formula	space group	functional	K0 [GPa]	experiment
Pb2WO5	C2/m	r2SCAN	35	-
Co2Pd3	I4/mmm	r2SCAN	183	-
SrLa4Al6O16	Pm	r2SCAN	157	-
UB2C	R-3m	r2SCAN	182	-
BaNi2P4	Cccm	PBEsol	109	-
HfMn26Co27	Pm-3m	r2SCAN	201	-
Mg6Pd5HfBr36	P321	r2SCAN	13	-
Ca5Mn2N6	Pm	r2SCAN	75	-
LaTa2Ru3	P4/mmm	r2SCAN	164	-
ordered CsIn0.5Al0.5Te2	C2	r2SCAN+rVV10	13	-
MnAs2	Pa-3	r2SCAN	82	-
La6UN8	Fm-3m	r2SCAN	127	-
YFeGe2O7	P2_1/c	r2SCAN+U	133	-
pyrochlore Ca2Sb2O7	-	r2SCAN+U	164	Ca2Sb2O7 (Imma): bulk modulus = 154.6 GPa (295 K, high-pressure X-ray diffraction to 9.23 GPa)
CuAl3O6	C2	r2SCAN+U	241	-
Ta3Re	Fm-3m	r2SCAN	250	-